formula  symmetry  case  method  remark  result  expt.
CuInSnS4  Imma  -  r²SCAN  -  shear modulus μ 36 GPa; Young's modulus (Y) 93 GPa  -
La2InAlO6  P21/c, no. 14  (100) surface  r²SCAN  -  surface energy σ 1.32 J m⁻²  -
Ta3C2  P-3m1, no. 164  (10-11) surface  r²SCAN  -  WF 3.83 eV  -
Ni6Sc2O9  P-31m, no. 162  -  HSE06  -  cell volume per atom 10.0 Å³/atom  -
Ba4CuTi3O12  C2/m, no. 12  -  r²SCAN+U  the magnetic order is undecided  maximum atomic magnetic moment μ_max 0.42 μ_B; saturation magnetic polarisation J_s 0.04 T; energy of the lowest non-ferromagnetic order relative to the ferromagnetic state 0.0 meV per magnetic atom  -
Pr3Sm2Ge3  P4/m, no. 83  (201) surface  r²SCAN  -  WF 2.79 eV  -
Al2O3  P63/mmc, no. 194  -  r²SCAN  -  cell volume per atom 9.0 Å³/atom  Al2O3 (R-3c): volume 8.47 Å³/atom (300 K, diffraction)
La2NiHfO6  P21/c, no. 14  -  r²SCAN+U  -  bulk modulus K 162 GPa  -